potassium alanate (P4/nbm) by HSE06 → computed least direct gap 6.04 eV, density 1.23 g/cm³, energy above competing phases 20 meV/atom [experiment: KAlH4 (Pnma): density = 1.24 g/cm³]
Pb5O4S (P4/nmm) by HSE06 → computed least direct gap 1.83 eV
RhTeCl (C2/m) by HSE06 → computed least direct gap 1.72 eV [experiment: band gap = 0.7 eV (295 K, transmission EELS excitation onset)]
LuScO3 (Cmcm) by HSE06 → computed least direct gap 4.32 eV, density 7.71 g/cm³
Fe2NCl (Pna21) by r2SCAN+rVV10 → computed least direct gap 0.68 eV
Sr(OH)2·H2O (Cm) by r2SCAN+rVV10 → computed least direct gap 5.23 eV
Hf2LuKO6 (Pmc21) by PBE → computed least direct gap 4.51 eV
As2O3 (I-43d) by HSE06+D3 → computed least direct gap 4.63 eV, density 4.15 g/cm³, energy above competing phases 97 meV/atom [experiment: As2O3 (monoclinic, P21/c): band gap = 4.0 eV; As2O3 (phase not stated): density = 3860 kg/m³ (293 K)]
V2YCaO6 (P1) by r2SCAN+U → computed least direct gap 0.77 eV
BaTlAsO4 (Pnma) by HSEsol → computed least direct gap 5.04 eV, computed band gap with spin-orbit coupling 4.61 eV, density 6.75 g/cm³, energy above competing phases 13 meV/atom
water (I41/amd) by HSE06 → computed least direct gap 7.80 eV [experiment: H2O (ice, P63/mmc): optical gap = 7.4 eV (ultraviolet absorption edge)]
VCaNaF5 (Pmc21) by r2SCAN+U → computed least direct gap 3.27 eV
vanadium dioxide (P21/c) by HSE06 → computed least direct gap 2.17 eV, density 4.19 g/cm³ [experiment: density = 4.68 g/cm³]
Cr2Ni3S6 (P-31m) by HSE06 → computed least direct gap 1.60 eV
OsUNaO6 (Pc) by r2SCAN+U → computed least direct gap 0.90 eV
LiCl (P63/mmc) by r2SCAN0 → computed least direct gap 9.08 eV, density 2.13 g/cm³, energy above competing phases 9 meV/atom [experiment: LiCl (Fm-3m): optical gap = 8.6 eV (lowest absorption peak); LiCl (rock-salt, Fm-3m): density = 2.07 g/cm³]
SrCdHf2S6 (P-31m) by HSE06 → computed least direct gap 2.66 eV
rutile-type manganese(II) fluoride by r2SCAN+U → computed least direct gap 3.69 eV [experiment: band gap = 9.0 eV (rutile)]
SrSiF6 (R-3m) by r2SCAN0 → computed least direct gap 11.64 eV, density 4.16 g/cm³, energy above competing phases -117 meV/atom
ZrRbF5 (P4/mmm) by HSE06 → computed least direct gap 8.24 eV, density 3.11 g/cm³, energy above competing phases 22 meV/atom
TlCu3S2 (P63/mmc) by HSE06 → computed least direct gap 2.26 eV, density 4.82 g/cm³, energy above competing phases 25 meV/atom
beta-CoCsO2 by r2SCAN → computed least direct gap 0.49 eV
Hg3TeBr6 (P1) by HSE06 → computed least direct gap 1.92 eV
iron oxyfluoride (P-6m2) by r2SCAN+U → computed least direct gap 3.08 eV